DFT results

| Compound | Space group | Case | Functional | Remark | Result | measured |
|---|---|---|---|---|---|---|
| WS2 | - | 2D slab, in-plane ε_xx = ε_yy = +3% | PBE | - | E_strained − E_unstrained 21.94 meV atom⁻¹; average in-plane stress (tensile positive) 3.675 N/m | - |
| Mo6Cu7 | R-3m | +3% biaxial strain in the (0001) plane | LDA | - | density of states within about 0.4 eV of the Fermi energy 0.806 states/eV per atom; E_strained − E_unstrained 29.65 meV atom⁻¹; mean in-plane stress σ_∥ (positive = tensile) 11.78 GPa | - |
| ordered Sc0.5Al0.5N | P-6m2 | - | PBEsol | - | V/N 12 Å3/atom | - |
| Mn3PtN | P-4m2 | - | rSCAN | - | net spin moment 0.0 Bohr magnetons per atom | - |
| AuAgIn | P63/mmc | - | MACE-MPA-0 (machine-learned potential) | - | V/N 20 Å3/atom | - |
| HfSnS4 | Cmmm | under 3 GPa pressure | PBEsol | - | unit cell dimension a 8.464 Å; lattice parameter b 8.356 Å; c 3.689 Å; mass density 5.415 g/cc; average nearest-neighbour interatomic distance 2.480 Å; average distance from the Hf site to its 6 nearest neighbors 2.485 Å | - |
| PbSnPF | Amm2 | - | rev-vdW-DF2 | - | formation energy from the elements -0.7 eV/atom | - |
| Ta2WC3 | C2/m | - | revPBE | doubtful: it includes the strain energy of another functional's geometry | formation energy from the elements -0.4 eV/atom | - |
| beta-tin Ge | I41/amd | - | PW91 | doubtful: it includes the strain energy of another functional's geometry | total energy per atom referenced to the hexagonal diamond (lonsdaleite) phase 224.5 meV atom⁻¹ | - |
| cubic perovskite BaZrO3 | - | under 9 GPa pressure | PBEsol | doubtful | hole effective mass m_h* harmonically averaged over directions 1.185 m₀ | - |
| 4H-SiC | - | +3% axial strain in the [0001] direction | PBE+D3(BJ) | - | calculated E_g^dir 3.231 eV | unstrained SiC (3C, F-43m): smallest direct gap = 6.0 eV (298 K) |
| Pd5CuSn2 | Pmm2 | - | PBE | - | mass density 10.71 g/cc; average nearest-neighbour interatomic distance 2.769 Å; unit cell dimension a 4.640 Å; lattice parameter b 5.802 Å; c 4.799 Å; average distance from the Pd site to its 12 nearest neighbors 2.844 Å | - |
| Ta2CrV2N5 | P3m1 | [0001] axis strained by +1%, remaining dimensions unchanged | PBEsol | - | average nearest-neighbour interatomic distance 2.096 Å; shortest N–neighbor distance in the first coordination shell 2.055 Å; maximum distance from N to its first-shell neighbors 2.198 Å | - |
| SnPb5C4Ge2 | P3m1 | at 1 GPa | PBEsol | - | volume strain ε_V -1.544 % | - |
| zincblende ZnO | - | - | MACE-MPA-0+D3(BJ) (machine-learned potential) | - | polycrystalline shear modulus in the Voigt-Reuss-Hill approximation 39.72 GPa; E_VRH 108.7 GPa; elastic constant C11 163.4 GPa; elastic constant C12 125.5 GPa; elastic constant C44 64.91 GPa; VRH Poisson's ratio 0.369 | ZnO (P63mc): shear modulus = 47 GPa, Young's modulus = 119 GPa (ceramic, 298 K, 0.5% porosity); ZnO (wurtzite, P63mc): Poisson's ratio = 0.357 (single crystal, 293 K, Hill average from single-crystal constants, ultrasonic pulse) |
| BaMoSe4 | I41/a | - | PBEsol | - | mass density 4.945 g/cc; average nearest-neighbour interatomic distance 2.478 Å; unit cell dimension a 6.571 Å; c 17.09 Å; mean first-shell distance at the Se site 2.314 Å | - |
| Ag2CoInF7 | Imma | - | PBE+U | - | maximum spin magnetic moment on a single atom 2.800 μ_B | - |
| HfZrSnSiO8 | Pmmm | - | MACE-MPA-0 (machine-learned potential) | - | formation energy from the elements -2.8 eV/atom | - |
| InGaAsSb | Pmm2 | (100) in-plane biaxial strain of -1.2% | PBEsol | - | maximum distance from In to its first-shell neighbors 2.765 Å; out-of-plane strain normal to (100) 0.846 % | - |
| Ag6Cr2O8BrCl | P4mm | -3% uniaxial strain along [100] | PET-MAD-S 1.6+D3(BJ) (machine-learned potential) | - | V/N 16 Å3/atom | - |
| AgLiTa2O6 | Cmmm | - | HSE06@PBE | - | calculated E_g^dir 3.521 eV | - |
| HfWN2 | P-6m2 | -0.8% axial strain in the [0001] direction | PBE | - | V/N 11 Å3/atom | - |
| Y2TaNbO8 | P2 | - | PBEsol | - | average electron effective mass 2.61 m₀ | - |
| w-BN | P63mc | -3% uniaxial strain along [11-20] | PBE+D3 | - | calculated E_g^dir 7.936 eV | BN (hexagonal (layered), P63/mmc): smallest direct gap = 6.42 eV (film, 300 K, photocurrent excitation spectroscopy) |